Formula; Symmetry; System; Theory; Remark; Result; experiment
ZrSSe; #156; substitutional As impurity at the Se site (site 5 of 5), substitution level 1/15; HSE06+D3(BJ); doubtful; calculated maximum gap around the Fermi energy 0.457 eV; undoped ZrSSe (alloy, P-3m1): band gap = 1.32 eV (optical absorption)
scandium(III) sulfide (Sc2S3); #15; neutral vacancy on the Sc sublattice (site 2 of 2), 30-atom simulation cell; DD-RSH-CAM; doubtful: the moment doesn't fit the electron count, so bands are partly filled on this k-mesh; "calculated maximum gap around the Fermi energy 1.409 eV; calculated HOMO-LUMO energy gap ΔEHL 0.000 eV; cell spin magnetic moment 1.997 Bohr magnetons; largest atomic spin magnetic moment 0.416 Bohr magnetons"; undoped Sc2S3 (Fddd): band gap = 2.78 eV
RbZn2BO3Cl2; R32; -; TM; -; "calculated maximum gap around the Fermi energy 3.752 eV; calculated HOMO-LUMO energy gap ΔEHL 3.752 eV"; optical gap = 6.26 eV (UV absorption)
Ga2AlPAs2; #5; -; HSE; -; "calculated maximum gap around the Fermi energy 2.093 eV; calculated HOMO-LUMO energy gap ΔEHL 2.093 eV"; -
Ga4Al2N5P; Cm; -; HSE; -; "calculated maximum gap around the Fermi energy 0.965 eV; calculated HOMO-LUMO energy gap ΔEHL 0.965 eV"; -
Tl6SI4; #128; substitutional Cd impurity at the Tl site (site 1 of 2), substitution level 1/24; HSE; -; "calculated maximum gap around the Fermi energy 1.013 eV; calculated HOMO-LUMO energy gap ΔEHL 0.783 eV; cell spin magnetic moment 1 Bohr magnetons; largest atomic spin magnetic moment 0.259 Bohr magnetons"; undoped Tl6SI4 (P4/mnc): band gap = 2.04 eV
HfMoO4; #141; -; r2SCAN+rVV10; -; "calculated maximum gap around the Fermi energy 1.797 eV; calculated HOMO-LUMO energy gap ΔEHL 1.797 eV"; -
In5AlSb6; #115; neutral Sb antisite on the In site (site 2 of 3), 24-atom simulation cell; r2SCANh+SOC; -; "calculated maximum gap around the Fermi energy 0.205 eV; calculated HOMO-LUMO energy gap ΔEHL 0.205 eV"; -
Ga6AlN7; Cm; neutral Ga-on-N antisite (site 2 of 7), 28-atom cell; DFT-LDA; doubtful: the moment doesn't fit the electron count, so bands are partly filled on this k-mesh; "calculated maximum gap around the Fermi energy 0.912 eV; calculated HOMO-LUMO energy gap ΔEHL 0.000 eV"; -
Rb3TaS2Se2; #42; -; DSH; -; "calculated maximum gap around the Fermi energy 4.495 eV; calculated HOMO-LUMO energy gap ΔEHL 4.495 eV"; -
InGa6AlN8; #156; neutral native N interstitial, 48-atom simulation cell; HSE; doubtful: the run may have ended in a false, metastable or unconverged electronic or spin state; "calculated maximum gap around the Fermi energy 1.192 eV; calculated HOMO-LUMO energy gap ΔEHL 1.192 eV; largest atomic spin magnetic moment 0.368 Bohr magnetons"; -
silver tetracyanoborate (AgBC4N4); #215; substitutional Cl impurity at the C site, substitution level 1/12; r2SCAN+D3(BJ)-ATM; -; "calculated maximum gap around the Fermi energy 1.736 eV; calculated HOMO-LUMO energy gap ΔEHL 1.736 eV"; -
AgCdInSe3; #8; substitutional Au impurity at the Cd site, substitution level 1/6; HSE; -; "calculated maximum gap around the Fermi energy 0.551 eV; calculated HOMO-LUMO energy gap ΔEHL 0.000 eV"; -
Sn2Ge3STe4; #8; substitutional Li impurity at the Ge site (6-fold site), substitution level 1/9; HSE; -; "calculated maximum gap around the Fermi energy 0.733 eV; calculated HOMO-LUMO energy gap ΔEHL 0.000 eV"; -
Cu2CdSnS3Se; #8; substitutional Al impurity at the Sn site, substitution level 1/4; DFT-LDA; doubtful; calculated maximum gap around the Fermi energy 0.359 eV; -
Zn2GeSiN4; #6; -; HSE; -; "calculated maximum gap around the Fermi energy 2.118 eV; calculated HOMO-LUMO energy gap ΔEHL 2.118 eV"; -
In2Ga2Se3Te; #156; neutral vacancy on the Te sublattice (site 1 of 2), 48-atom simulation cell; HSE06+D3(BJ); -; "calculated maximum gap around the Fermi energy 0.605 eV; calculated HOMO-LUMO energy gap ΔEHL 0.605 eV"; -
CaB2C2; I4/mcm; Y substituting for Ca, 1 in 8; DFT-LDA; -; "calculated maximum gap around the Fermi energy 0.343 eV; calculated HOMO-LUMO energy gap ΔEHL 0.000 eV"; -
InGeO3; P-31m; Pb substituting for Ge, 1 in 6; HSE; -; "calculated maximum gap around the Fermi energy 2.289 eV; calculated HOMO-LUMO energy gap ΔEHL 2.289 eV"; -
PbSnS2; #156; substitutional Sb impurity at the Pb site, substitution level 1/9; HSE; -; "calculated maximum gap around the Fermi energy 0.336 eV; calculated HOMO-LUMO energy gap ΔEHL 0.000 eV"; undoped PbSnS2 (Pnma): optical gap = 1.05 eV
pyrochlore bismuth platinate; -; substitutional Al impurity at the Pt site, substitution level 1/8; r²SCAN; -; "calculated maximum gap around the Fermi energy 1.038 eV; calculated HOMO-LUMO energy gap ΔEHL 0.000 eV"; -
Ba2WO5; Pnma; Sr substituting for Ba (site 1 of 2), 1 in 8; GGA-PBEsol; -; "calculated maximum gap around the Fermi energy 2.854 eV; calculated HOMO-LUMO energy gap ΔEHL 2.854 eV"; undoped Ba2WO5 (Pnma): band gap = 3.9 eV (powder, UV-vis diffuse reflectance)
CsAuS; #63; -; PBEsol+D3; -; "calculated maximum gap around the Fermi energy 1.753 eV; calculated HOMO-LUMO energy gap ΔEHL 1.753 eV"; -
K2NaLiTe2; P-4m2; neutral Na interstitial, 24-atom cell; HSE; -; "calculated maximum gap around the Fermi energy 2.757 eV; calculated HOMO-LUMO energy gap ΔEHL 0.000 eV"; -
8H-zinc sulfide; -; substitutional Mo impurity at the Zn site (site 2 of 4), substitution level 1/24; HSE; -; "calculated maximum gap around the Fermi energy 1.623 eV; calculated HOMO-LUMO energy gap ΔEHL 1.376 eV"; undoped ZnS (8H, P63mc): band gap = 3.83 eV
CaMgAsO4F; C2/c; Bi substituting for Ca, 1 in 4; DFT-LDA; -; "calculated maximum gap around the Fermi energy 3.301 eV; calculated HOMO-LUMO energy gap ΔEHL 0.685 eV"; -
LaAuS2; #57; substitutional P impurity at the S site (5-fold site), substitution level 1/16; HSE; -; "calculated maximum gap around the Fermi energy 0.825 eV; calculated HOMO-LUMO energy gap ΔEHL 0.524 eV; cell spin magnetic moment 1 Bohr magnetons; largest atomic spin magnetic moment 0.269 Bohr magnetons"; -
InGa2AlP4; #38; -; HSE; -; "calculated maximum gap around the Fermi energy 2.146 eV; calculated HOMO-LUMO energy gap ΔEHL 2.146 eV"; -
Ga8TeSe5S2; P3m1; neutral S-on-Ga antisite (site 7 of 8), 48-atom cell; HSE03; -; "calculated maximum gap around the Fermi energy 0.707 eV; calculated HOMO-LUMO energy gap ΔEHL 0.000 eV; cell spin magnetic moment 1 Bohr magnetons; largest atomic spin magnetic moment 0.231 Bohr magnetons"; -
K2AgVS4; #15; neutral vanadium antisite on the Ag site, 32-atom simulation cell; HSE; -; "calculated maximum gap around the Fermi energy 1.856 eV; calculated HOMO-LUMO energy gap ΔEHL 1.856 eV"; -
K2AgCoH6; #164; -; HSE; -; "calculated maximum gap around the Fermi energy 3.375 eV; calculated HOMO-LUMO energy gap ΔEHL 3.375 eV"; -
MgHg2Zn5S8; #156; substitutional Sb impurity at the Zn site (site 4 of 5), substitution level 1/15; r²SCAN; -; "calculated maximum gap around the Fermi energy 0.810 eV; calculated HOMO-LUMO energy gap ΔEHL 0.225 eV"; -